PBE gives the NbW₂(100) surface (Fmmm, orthorhombic) (t_film = 8.0 Å) an electron work function of 4.1 eV.
PW91 gives the tantalum diarsenide(100) surface (C2/m, monoclinic) (t_film = 8.1 Å) an electron work function of 4.6 eV.
r2SCAN gives the (001) surface of FeB-type TiSi (Pnma) (10.0 Å film) an electron work function of 4.1 eV.
PBEsol predicts that the Sn₃Si(110) surface (I4̄2d, tetragonal) (t_film = 11.2 Å) has an electron work function of 4.2 eV.
RPBE gives the WMoGeSi₃(010) surface (Amm2, orthorhombic) (t_film = 9.1 Å) an electron work function of 4.0 eV.
r2SCAN predicts that the Li₃In(110) surface (Fm3̄m, cubic) (t_film = 7.0 Å) has an electron work function of 3.4 eV.
PBEsol predicts that the Ga₂BSbAs₂(112̄0) surface (P3m1, trigonal) (t_film = 5.8 Å) (remark: doubtful) has an electron work function of 4.9 eV.
PBE predicts that the NbW₂Si₆(110) surface (C2/m, monoclinic) (t_film = 8.6 Å) has an electron work function of 4.7 eV.
WC predicts that the FePtSi₂(001) surface (P2₁, monoclinic) (t_film = 14.1 Å) (remark: doubtful) has an electron work function of 4.9 eV.
PBE predicts that the (0001) surface of VAlO3 (R-3) (4.5 Å film) has an electron work function of 3.1 eV.
In the lab, Te (amorphous) shows a work function of 4.95 eV. LDA gives the (001) surface of Te (Pm-3m) (16.0 Å film) an electron work function of 4.9 eV.
revPBE+D3(BJ) predicts that a two-dimensional crystal of Cu₂SeTe (Pmm2, orthorhombic) (1-layer slab) (remark: doubtful) has an electron work function of 5.0 eV.
LDA predicts that a two-dimensional crystal of HfTaSe₄ (P2/m, monoclinic) (2L) has an electron work function of 5.2 eV.
Measurements on the (110) surface of Cu (Fm-3m) find a work function of 4.48 eV (single crystal, (110) face, photoelectric yield). PBE gives the copper(110) surface (t_film = 8.7 Å) an electron work function of 4.1 eV.
PBE gives the Y₂Sc₂AlPN₄(010) surface (Imm2, orthorhombic) (t_film = 6.8 Å) an electron work function of 3.0 eV.
PBEsol gives a slab model of the (112̄0) surface of dicalcium nitride (t ≈ 9 Å, outermost Ca atoms replaced with Ba) an electron work function of 2.0 eV.
PBEsol predicts that the (100) surface of MoNi3 (Pmmn) (6.3 Å film) has an electron work function of 5.1 eV.
r2SCAN predicts that the MoAl₂(010) surface (Cmmm, orthorhombic) (t_film = 6.1 Å) has an electron work function of 4.3 eV.
PBE predicts that the (10-10) surface of Li5Al4 (P-3m1) (11.5 Å film) has an electron work function of 3.1 eV.
optB88-vdW gives the (010) surface of ZrTiSi4 (Amm2) (7.2 Å film) an electron work function of 4.6 eV.
r2SCAN predicts that the Y₂PtZn(110) surface (P4/mmm, tetragonal) (t_film = 10.1 Å) has an electron work function of 3.4 eV.
PBE predicts that the Mo₃CrN₄(112̄0) surface (P6̄m2, hexagonal) (t_film = 7.0 Å) (remark: doubtful) has an electron work function of 4.2 eV.
AM05 gives the HfTi₂N₃(110) surface (I4/mmm, tetragonal) (t_film = 6.5 Å) an electron work function of 2.4 eV.
PBEsol gives the FeCoNi(112̄0) surface (P3m1, trigonal) (t_film = 6.1 Å) an electron work function of 4.4 eV.